{"compound": "Ag6SiF12", "space_group": "R-3", "method": "DFT (r2SCAN)", "density [g/cm³]": 5.49, "energy above competing phases [meV/atom]": 9, "cohesive energy [eV/atom]": 3.51, "states at Fermi level [per eV per atom]": 0.40}
{"compound": "tetragonal KNi2S2", "space_group": "I4/mmm, No. 139", "system": "spin-paired calculation", "method": "DFT (r2SCAN)", "density [g/cm³]": 4.11, "cohesive energy [eV/atom]": 3.92, "states at Fermi level [per eV per atom]": 1.198}
{"compound": "monoclinic PbZrO4(010) surface", "space_group": "P2/c, No. 13", "method": "DFT (r2SCAN)", "surface energy [J/m²]": 1.0}
{"compound": "V3Cr2", "space_group": "I4/mmm", "method": "DFT (r2SCAN)", "bulk modulus [GPa]": 159}
{"compound": "orthorhombic BaIn2Sb4", "space_group": "Pnma, No. 62", "method": "r2SCAN+rVV10", "density [g/cm³]": 6.22, "energy above competing phases [meV/atom]": 1, "cohesive energy [eV/atom]": 3.17, "measured": "density = 6.327 g/cm³ (orthorhombic, calculated from lattice parameters)"}
{"compound": "orthorhombic Ba2Sc2O5", "space_group": "Pbam, No. 55", "method": "diffusion Monte Carlo on cohesion (with LDA's fixed nodes, against r2SCAN)", "correction by diffusion Monte Carlo to the cohesive energy [eV per atom]": -0.13}
{"compound": "orthorhombic La2Te2S", "space_group": "Pnma, No. 62", "method": "hybrid DFT (HSE06)", "calculated least direct gap [eV]": 0.71, "density [g/cm³]": 6.09, "energy above competing phases [meV/atom]": 25}
{"compound": "YFeH4", "space_group": "Cmcm", "method": "hybrid DFT (HSE06)", "calculated band gap [eV]": 0.1}
{"compound": "cubic Fe13Ge3", "space_group": "Pm-3m, No. 221", "method": "DFT (r2SCAN)", "volume [Å³ per atom]": 12}
{"compound": "orthorhombic RbPO2F2 (rubidium difluorophosphate)", "space_group": "Pnma, No. 62", "method": "DFT (r2SCAN)", "density [g/cm³]": 3.08, "energy above competing phases [meV/atom]": -1, "cohesive energy [eV/atom]": 4.64}
{"compound": "rhombohedral Ba3Ni7C2", "space_group": "R-3m, No. 166", "method": "DFT (r2SCAN)", "net magnetic moment [μB per atom]": 0.0}
{"compound": "orthorhombic Fe3GaSi2", "space_group": "P2_12_12_1, No. 19", "method": "r2SCAN+rVV10", "volume [Å³ per atom]": 12}
{"compound": "Cu9Fe9S16", "space_group": "P-42m", "method": "DFT (r2SCAN)", "bulk modulus [GPa]": 79}
{"compound": "tetragonal Fe3Pt2(107) surface", "space_group": "I4/mmm, No. 139", "method": "DFT (r2SCAN)", "work function [eV]": 4.6}
{"compound": "half-Heusler ZrIrAs", "space_group": "F-43m, No. 216", "method": "the relaxation of a second structure type (r2SCAN)", "calculated change of the functional's gap to the ZrBeSi-type form [eV]": -0.66, "change of volume to the ZrBeSi-type form [%]": -6.0}
{"compound": "monoclinic SrCaMgSi2O7", "space_group": "P2_1, No. 4", "method": "DFT (r2SCAN)", "density [g/cm³]": 3.34, "energy above competing phases [meV/atom]": 11, "cohesive energy [eV/atom]": 6.13}
{"compound": "KAg9Zn2", "space_group": "I41/amd", "method": "DFT (r2SCAN)", "formation energy [eV per atom]": 0.0}
{"compound": "cubic La2Rh6B", "space_group": "Fm-3m, No. 225", "method": "DFT (r2SCAN)", "formation energy [eV per atom]": -0.6}
{"compound": "rhombohedral Pb2HfZrO6", "space_group": "R3, No. 146", "method": "hybrid DFT (HSE06)", "calculated band gap [eV]": 4.1}
{"compound": "tetragonal CsAlS2", "space_group": "I4/mcm, No. 140", "method": "AFQMC on cohesion (with the RPA's size correction)", "cohesive energy by AFQMC [eV per atom]": 4.056, "share of the cohesive energy that comes from correlation [%]": 34}
{"compound": "orthorhombic Mn2FeB2", "space_group": "Cmmm, No. 65", "method": "DFT (r2SCAN)", "volume [Å³ per atom]": 9}
{"compound": "Ruddlesden-Popper SrSm2Al2O7", "method": "DFT (r2SCAN)", "bulk modulus [GPa]": 189, "measured": "bulk modulus = 159.8 GPa (polycrystal, sound velocity)"}
{"compound": "trigonal SrMg2As2", "space_group": "P-3m1, No. 164", "method": "DFT (r2SCAN)", "volume [Å³ per atom]": 25}
{"compound": "half-Heusler LiInGe", "space_group": "F-43m", "method": "DFT (r2SCAN)", "formation energy [eV per atom]": -0.3}
{"compound": "orthorhombic ReMn2B", "space_group": "Cmcm, No. 63", "method": "DFT (r2SCAN)", "bulk modulus [GPa]": 202}
{"compound": "orthorhombic SiI2Br(110) surface", "space_group": "Pnma, No. 62", "method": "r2SCAN+rVV10", "surface energy [J/m²]": 0.1}
{"compound": "cubic ScSi (scandium monosilicide)", "space_group": "Fm-3m, No. 225", "method": "DFT (r2SCAN)", "formation energy [eV per atom]": -0.4}
{"compound": "KTi4N5", "space_group": "R-3m", "system": "(0001) surface", "method": "DFT (r2SCAN)", "work function [eV]": 2.7}
{"compound": "orthorhombic Sm2Pt3Ge5(121) surface", "space_group": "Ibam, No. 72", "method": "DFT (r2SCAN)", "work function [eV]": 3.4}
{"compound": "tetragonal Nb3Au2", "space_group": "I4/mmm, No. 139", "method": "the RPA on a reaction (on r2SCAN's orbitals)", "energy given off on taking up H2 by the RPA [eV per molecule]": 0.49}
{"compound": "Sr2P4O12·6H2O", "space_group": "P-1", "method": "r2SCAN+rVV10", "net magnetic moment [μB per atom]": 0.0}
{"compound": "tetragonal Ba3In2O5F2", "space_group": "I4/mmm, No. 139", "method": "DFT (r2SCAN)", "bulk modulus [GPa]": 97}